Task: estimate the DFT-LDA result for ZnSnO3 in R3c (+1% biaxial strain in the (0001) plane) (remark: doubtful).
Answer: average electronic part of the relative permittivity 5.357 and zero-frequency electronic refractive index (directional average) 2.315

Q: What does DFT (PBEsol) give for Zn3CdS3Se in R3m ((0001) plane strained biaxially by +3%) (remark: doubtful)?
A: The average electronic part of the relative permittivity is 6.637 and the zero-frequency electronic refractive index (directional average) is 2.576.

Q: What does PBEsol+D3(BJ) give for SrKCO3F in P-6m2?
A: The average electronic part of the relative permittivity is 2.329, the zero-frequency electronic refractive index (directional average) is 1.526 and the double refraction (n_e − n_o) is -0.120.
As measured, SrKCO3F (P-6m2) has a size of the birefringence of 0.1049 (at 1064 nm, refractive indices measured at five wavelengths).

Task: estimate the DFT (PBE) result for SD-Li2PNO2.
Answer: average electronic part of the relative permittivity 2.988 and zero-frequency electronic refractive index (directional average) 1.728

Task: estimate the DFT (PBEsol) result for WSnO5 in Pm (remark: doubtful).
Answer: average electronic part of the relative permittivity 5.811

Q: What does DFT (PBEsol) give for Zn3SeTe2 in I-4m2 (-1.2% uniaxial strain along [001]) (remark: doubtful)?
A: The average electronic part of the relative permittivity is 8.674.

Task: estimate the PBEsol+D3(BJ) result for 3C-gallium monophosphide.
Answer: average electronic part of the relative permittivity 10.43, zero-frequency electronic refractive index (directional average) 3.230 and double refraction (n_e − n_o) 0.000
Experiment gives it an electronic permittivity of 9.11 and a refractive index of 3.02.

Task: estimate the DFT (PBEsol) result for MgS2 in R-3m (remark: doubtful).
Answer: average electronic part of the relative permittivity 6.274 and zero-frequency electronic refractive index (directional average) 2.505

Q: What does DFT (PBE) give for CuAu-ordered Al0.5Ga0.5As (remark: doubtful)?
A: The average electronic part of the relative permittivity is 12.04.

Q: What does DFT (PBEsol) give for c-trizirconium tetranitride (remark: doubtful)?
A: The average electronic part of the relative permittivity is 13.25 and the zero-frequency electronic refractive index (directional average) is 3.640.
As measured, Zr3N4 (phase not stated) has a refractive index of 3.2.

Q: What does DFT (PBE) give for CaCl2-type CaBr2 in Pnnm?
A: The average electronic part of the relative permittivity is 3.283 and the zero-frequency electronic refractive index (directional average) is 1.812.

Task: estimate the DFT (PBE) result for tetragonal hafnium dioxide.
Answer: average electronic part of the relative permittivity 4.949, zero-frequency electronic refractive index (directional average) 2.224 and double refraction (n_e − n_o) -0.084
When HfO2 (phase not stated) is measured, the electronic permittivity is 4 (refractive index squared) and the refractive index is 2.122 (at 589 nm).